Simulation summary

At the PBEsol level, B3-type GaN with La at 4.17% cation-site occupancy (fully relaxed, single Ga46La2N48 SQS) (remark: not checked against measurements) shows an a of 4.540 Å.

At the LDA level, cation-deficient wurtzite ZnO with 2.08% of cation sites vacant to compensate Hf on 2.08% of cation sites (fully relaxed, single Zn46HfO48 SQS) (remark: not checked against measurements) shows an a of 3.200 Å and a unit-cell edge c of 5.141 Å.

According to r2SCAN, polar orthorhombic Hf0.5Zr0.5O2 whose cation sites are 3.12% Al and 3.12% Y, with 1.56% of the O sites vacant to compensate (fully relaxed, single Hf15Zr15AlYO63 SQS) (remark: not checked against measurements) has an a of 5.273 Å, a b-axis length of 5.060 Å and a unit-cell edge c of 5.095 Å.

At the r2SCAN+rVV10 level, w-AlN:Y with Y at 16.7% of cation sites ((0001) film, +1% epitaxial strain, one Al40Y8N48 SQS supercell) (remark: not checked against measurements) shows an a of 3.256 Å and a unit-cell edge c of 5.033 Å.

According to r2SCAN+rVV10, a rutile cell of 8 TiO2 formula units with 2 Ti replaced with Al and 1 O atom removed (lowest-energy configuration found, (101) film under +1% biaxial strain, space group P1, ideal rutile axes) (remark: not checked against measurements) has a lattice constant a of 4.560 Å, a cell length b of 4.580 Å, a cell parameter along the c axis of 2.947 Å, a cell volume per formula unit of 30.76 Å3 and a maximum deviation from 90° of the angles between lattice vectors of 1.8 °.

According to PBEsol, wurtzite-structure AlN containing 8.33 at.% calcium and 8.33 at.% hafnium relative to total cations ((0001) film, -1% epitaxial strain, one Al40Ca4Hf4N48 SQS supercell) (remark: not checked against measurements) has an a of 3.178 Å and a unit-cell edge c of 5.087 Å.

At the r2SCAN+rVV10 level, perovskite SrTiO3 with 4 Ba for Sr in 8 formula units (one quasi-random cell, (001) film at 0% biaxial strain, space group Cc, pseudocubic axes a ≤ b) (remark: not checked against measurements; for one orientation of the dopants) shows a lattice constant a of 3.950 Å, a cell length b of 3.950 Å, a cell parameter along the c axis of 3.952 Å, a cell volume per formula unit of 61.67 Å3, an avg. ∠M–X–M (X = anion linking MX₆ octahedra) of 174.0 ° and a maximum deviation from 90° of the angles between lattice vectors of 0.1 °.

According to RPBE, Au (#225) has a lattice constant a of 4.200 Å. In the lab, it shows a = 4.07 Å (face-centered cubic, 293 K, printed as angstrom, possibly old kX scale).

According to r2SCAN, B3-type AlN with Nd at 25% cation-site occupancy (fully relaxed, single Al36Nd12N48 SQS) (remark: not checked against measurements) has an a of 4.636 Å.

According to LDA, layered hexagonal (held flat) ZnO with Mg on 50% of the cation sites (clamped to the wurtzite phase's (0001) plane at +2% biaxial strain, one quasi-random Zn24Mg24O48 cell) (remark: not checked against measurements) has an a of 3.280 Å and a unit-cell edge c of 4.443 Å.

According to PBEsol, Si-substituted perovskite BaTiO3 (1 Si on Ti sites per 8 formula units) (stress-free, space group Cm, pseudocubic axes a ≤ b ≤ c) (remark: not checked against measurements; functionals give different space groups) has a lattice constant a of 3.934 Å, a cell length b of 3.934 Å, a cell parameter along the c axis of 4.054 Å, a cell volume per formula unit of 62.74 Å3, an avg. ∠M–X–M (X = anion linking MX₆ octahedra) of 172.3 ° and a maximum deviation from 90° of the angles between lattice vectors of 0.1 °.

At the r2SCAN+rVV10 level, a rutile TiO2 supercell (8 formula units) with 1 Al substituting for Ti and 1 F for O (lowest-energy configuration found, (101) film coherently strained to IrO2, space group P1, ideal rutile axes) (remark: not checked against measurements; for one orientation of the dopants) shows a lattice constant a of 4.621 Å, a cell length b of 4.474 Å, a cell parameter along the c axis of 2.951 Å, a cell volume per formula unit of 30.50 Å3 and a maximum deviation from 90° of the angles between lattice vectors of 0.8 °.

At the RPBE level, L21 AgAuZn2 shows a lattice constant a of 6.4413 Å. Experiment gives it a = 6.294 Å (L2_1 Cu2MnAl type, slow cooled to room temperature).

According to LDA, Mg/Hf co-doped rocksalt AlN with 4.17% Mg and 4.17% Hf on the cation sites (fully relaxed, single Al44Mg2Hf2N48 SQS) (remark: not checked against measurements) has an a of 4.052 Å.

At the r2SCAN+rVV10 level, Ca/Ge co-doped rocksalt GaN with 8.33% Ca and 8.33% Ge on the cation sites (fully relaxed, single Ga40Ca4Ge4N48 SQS) (remark: not checked against measurements) shows an a of 4.268 Å.

At the r2SCAN level, polar orthorhombic (Pca21) Hf0.5Zr0.5O2 with Ca on 3.12% of the cation sites and compensating vacancies on 1.56% of the O sites ((001) film at +1% biaxial strain, one quasi-random Zr16Hf15CaO63 cell) (remark: not checked against measurements) shows an a of 5.322 Å, a b-axis length of 5.106 Å and a unit-cell edge c of 5.068 Å.

At the r2SCAN level, wurtzite ZnO with Na on 4.17% of the cation sites and Ga on 4.17% of the cation sites (stress-free, one quasi-random Zn44Na2Ga2O48 cell) (remark: not checked against measurements) shows an a of 3.246 Å and a unit-cell edge c of 5.221 Å.

According to PBEsol, perovskite SrTiO3 with 1 Hf for Ti in 4 formula units ((001) film at -3% biaxial strain, space group P4, pseudocubic axes a ≤ b) (remark: not checked against measurements; for one orientation of the dopants) has a lattice constant a of 3.823 Å, a cell length b of 3.823 Å, a cell parameter along the c axis of 4.068 Å, a cell volume per formula unit of 59.47 Å3 and an avg. ∠M–X–M (X = anion linking MX₆ octahedra) of 166.0 °.

At the r2SCAN+rVV10 level, Sc-doped wurtzite AlN with Sc on 41.7% of cation sites, confined to alternate (0001) planes (Al28Sc20N48 supercell, zero stress) shows an a of 3.286 Å and a unit-cell edge c of 5.107 Å.

At the r2SCAN level, layered hexagonal (held flat) GaN with La on 8.33% of the cation sites (stress-free, one quasi-random Ga44La4N48 cell) (remark: not checked against measurements) shows an a of 3.375 Å and a unit-cell edge c of 4.889 Å.

According to RPBE, L21 MgNi2Sn has a lattice constant a of 6.2429 Å. In experiments on it, a = 6.05 Å.

At the PBEsol level, TaN (#187) (WC prototype, hydrostatic pressure fixed at 8 GPa) shows a lattice constant a of 2.903 Å and a unit-cell edge length c of 2.855 Å.

According to LDA, polar orthorhombic (Pca21) HfO2 with uncompensated vacancies on 3.12% of the O sites ((001) film at -2% biaxial strain, Hf32O62 cell) (remark: not checked against measurements) has an a of 5.079 Å, a b-axis length of 4.874 Å and a unit-cell edge c of 5.051 Å.

According to r2SCAN, rock salt Al0.83Sc0.17N with In on 4.17% of the cation sites (stress-free, one quasi-random Al38Sc8In2N48 cell) (remark: not checked against measurements) has an a of 4.164 Å.

According to r2SCAN, polar Pca2₁ Hf0.5Zr0.5O2 containing Ba on 3.12% of cation sites together with compensating O-site vacancies on 1.56% of O sites ((111) film, +3% epitaxial strain, one Zr16Hf15BaO63 SQS supercell) (remark: not checked against measurements) has an a of 5.364 Å, a b-axis length of 5.123 Å and a unit-cell edge c of 5.152 Å.

At the PBEsol level, zinc blende Al0.75Sc0.25N doped with Zr on 12.5% of cation sites, charge-compensated by cation vacancies on 4.17% of cation sites (fully relaxed, single Al28Sc12Zr6N48 SQS) (remark: not checked against measurements) shows an a of 4.585 Å.

According to r2SCAN, wurtzite-structure AlN containing 8.33 at.% beryllium and 8.33 at.% tin relative to total cations (fully relaxed, single Al40Be4Sn4N48 SQS) (remark: not checked against measurements) has an a of 3.123 Å and a unit-cell edge c of 4.998 Å.

According to r2SCAN, wurtzite-structure AlN containing 12.5 at.% calcium and 12.5 at.% hafnium relative to total cations (fully relaxed, single Al36Ca6Hf6N48 SQS) (remark: not checked against measurements) has an a of 3.261 Å and a unit-cell edge c of 5.087 Å.

According to PBEsol, CrB-type YSi has a lattice constant a of 4.2325 Å, a b-axis length of 10.4592 Å and a unit-cell edge length c of 3.8065 Å. Measurements on YSi (Cmcm) find a = 4.251, b = 10.526, c = 3.826 Å (on the paper's own axes).

At the r2SCAN+rVV10 level, polar Pca2₁ Hf0.5Zr0.5O2 containing Sr on 3.12% of cation sites together with compensating O-site vacancies on 1.56% of O sites ((111) film, +1% epitaxial strain, one Zr16Hf15SrO63 SQS supercell) (remark: not checked against measurements) shows an a of 5.283 Å, a b-axis length of 5.068 Å and a unit-cell edge c of 5.103 Å.

At the RPBE level, LiPd2Tl (#139) shows a lattice constant a of 4.239 Å and a unit-cell edge length c of 7.664 Å. In experiments on it, a = 4.137, c = 7.318 Å (ternary variant of Al3Ti type).

According to LDA, planar-constrained hexagonal h-Al0.67Sc0.33N with 16.7% of the cations replaced by B (+3% biaxial strain relative to the wurtzite phase's (0001) plane, one Al24Sc16B8N48 SQS cell) (remark: not checked against measurements) has an a of 3.295 Å and a unit-cell edge c of 4.490 Å.